Simulation summary

When MgHfPb2O6 (F-43m) is calculated with r²SCAN+rVV10, the electron band mass is 0.41 m_e. When Sc5TiRu8In2 (P2/m) is calculated with HSE06, the density of electronic states g(E) within roughly 0.4 eV on either side of the Fermi level is 0.466 states/eV per atom. When unstrained Ta2O5 (Pmmm) is measured, the volume is 12.73 Å³/atom (diffraction). We ran PET-OMat-S+D3(BJ) (machine-learned potential) on Ta$_2$O$_5$ (Pmmn) (+0.5% [100] uniaxial strain) and found that its cell volume per atom is 14.0 Å³/atom. We ran RPA@r²SCAN on In$_2$SSe$_2$ (Immm) and found that its E$_f$ is -0.60 eV/atom. When tetragonal SiS$_2$ (I$\bar{4}$2d) is calculated with HSE06, the calculated band gap is 4.28 eV. When AgCuCl6 (R-3) is calculated with SevenNet-l3i5 (machine-learned potential) (remark: doubtful: it relaxed to a cell whose proportions differ from the given one's by over 8%), the E$_f$ is -0.21 eV/atom. When C$_2$H$_3$As (Cmc2$_1$) is calculated with r²SCAN+D3(BJ), the calculated minimum direct band gap is 3.087 eV. As measured, unstrained NiMoO4 (P2/c) has a band gap of 1.7 eV (polycrystal, 295 K, optical reflectance edge). When wolframite-type NiMoO$_4$ (uniaxially strained by +1.6% along [010], zero transverse strain) is calculated with PBEsol, the calculated band gap is 0.18 eV. We ran r²SCAN on Pd4Cu3Sn2 (C2/m) (-1% biaxial strain in the (100) plane) and found that its maximum first-shell bond length around tin is 2.927 Å and its (100) out-of-plane strain is 1.011 %. When MgAl$_2$TiO$_6$ (P$\bar{3}$m1) (lattice fixed to that of MgAl$_2$ZrO$_6$) is calculated with vdW-DF-C09, the calculated minimum direct band gap is 0.227 eV. We ran HSE06 on WCu$_7$ (Fm$\bar{3}$m) and found that its E$_f$ is 0.45 eV/atom. We ran MS-PBEl on TaCo2Al5 (I4/mmm) and found that its cell volume per atom is 13.6 Å³/atom. We ran r²SCAN on VAu$_3$ (I4/mmm) (remark: not the ground state) and found that its density of electronic states g(E) within roughly 0.2 eV on either side of the Fermi level is 0.737 states/eV per atom, its avg. Fermi velocity v$_F$ is 3.352 10⁵ m/s, its spin polarization ratio near the Fermi energy is 44.54 % and its maximum local spin moment is 2.469 μB. We ran PBEsol on Mo$_3$Co$_3$Ag (R3m) (at p = 8 GPa) and found that its lattice constant a is 2.646 Å, its length of lattice vector c is 45.06 Å, its crystal density is 10.44 g/cc, its mean NN distance is 2.544 Å and its average of the 12 shortest interatomic distances from the Ag site is 2.663 Å. We ran PBEsol on Pb$_5$CdSn$_2$Se$_8$ (Cm) and found that its cell volume per atom is 27.0 Å³/atom. When TiNb$_6$Ge (Amm2) is calculated with SCAN+rVV10, the density of electronic states g(E) within roughly 0.2 eV on either side of the Fermi level is 1.032 states/eV per atom. When MnTe (P63/mmc) (-2% biaxial strain in the (0001) plane) is calculated with PBEsol (remark: doubtful), the density of electronic states g(E) within roughly 0.2 eV on either side of the Fermi level is 0.381 states/eV per atom. When In$_4$Sn$_4$BiSb$_3$ (Pm) is calculated with HSE06 (remark: doubtful: it includes the strain energy of another functional's geometry), the ΔE vs. P3m1 order is 0.451 meV/atom. When CdGeZn2O4 (P2/m) is calculated with LDA, the direction-averaged hole mass m$_h$ (harmonic mean) is 0.659 m_e. We ran GLLB-SC on NaAg$_2$AlF$_6$ (Fm$\bar{3}$m) (at p = 6 GPa) and found that its electron band mass is 0.53 m_e. We ran MACE-MPA-0 (machine-learned potential) on Ti$_2$NiLi$_5$ (I4/mmm) and found that its min. optical phonon freq. at Γ (imag. as negative) is 65.20 cm⁻¹. Experiment gives S2As2O9 (P21/c) at ambient pressure a volume of 14.13 Å³/atom (diffraction). When S$_2$As$_2$O$_9$ (P2$_1$/c) (at p = 0.5 GPa) is calculated with r²SCAN+D3(BJ), the cell volume per atom is 13.4 Å³/atom. When Zr$_4$SiN$_5$ (R$\bar{3}$m) is calculated with WC (remark: doubtful), the density of electronic states g(E) within roughly 0.2 eV on either side of the Fermi level is 0.365 states/eV per atom. We ran PBEsol on Y2BiO2 (I4/mmm) and found that its bulk modulus is 75 GPa. When Mg$_2$Sc$_6$O (Fm$\bar{3}$m) ((001) plane strained biaxially by -2.4%) is calculated with HSE06, the cell volume per atom is 20.4 Å³/atom. We ran rigid-ion Morse (force field) on m-ZrO$_2$ (-3% [001] uniaxial strain) and found that its E$_{strain}$ is 6.984 meV/atom and its uniaxial tensile stress (negative in compression) is -6.622 GPa. We ran sX-LDA on HfPtGe (Pnma) and found that its calculated band gap is 0.00 eV. When Bi$_2$LaGaO$_6$ (R3) is calculated with r²SCAN, the E$_f$ is -2.01 eV/atom. When HfWSnS$_6$ (Cm) is calculated with OFR2, the calculated band gap is 0.00 eV. We ran r²SCAN on Ag$_2$NiPbO$_4$ (P2/m) (remark: not the ground state) and found that its net magnetization is 0.25 μB/atom. When Hf$_3$Ru$_4$Zn (R$\bar{3}$m) ((0001) plane strained biaxially by +2%) is calculated with r²SCAN+D3(BJ)-ATM, the density of electronic states g(E) within roughly 0.2 eV on either side of the Fermi level is 0.435 states/eV per atom, the E$_{strain}$ is 13.55 meV/atom and the direction-averaged in-plane stress σ$_{ip}$ (positive for tension) is 6.777 GPa. We ran optPBE-vdW on CuSbS$_2$ (Pnma) (at p = 3 GPa) and found that its absorption edge at α = 10 μm⁻¹ is 1.654 eV, its optical reflectivity at a wavelength of 589 nm is 47.49 %, its n at 589 nm is 4.601, its imaginary refractive index (589 nm) is 1.919, its n at 193 nm is 1.685 and its imaginary refractive index (193 nm) is 1.994.